{"formula": "ordered Ga0.25Al0.75As0.5P0.25Sb0.25", "sg": "Pm", "case": "biaxial ε∥ = -1%, (001) plane", "xc": "HSE06", "volume [Å³ per atom]": 23}
{"formula": "BP", "sg": "R-3m", "observed": "BP (F-43m): volume = 11.77 Å³/atom (diffraction)", "xc": "TM", "volume [Å³ per atom]": 12}
{"formula": "MoB3", "sg": "R-3m", "case": "+1.6% biaxial strain in the (0001) plane", "xc": "HSE06", "theoretical band gap [eV]": 0.0}
{"formula": "YCo2NiB", "sg": "P4/mmm", "xc": "r2SCAN", "formation energy [eV per atom]": -0.3}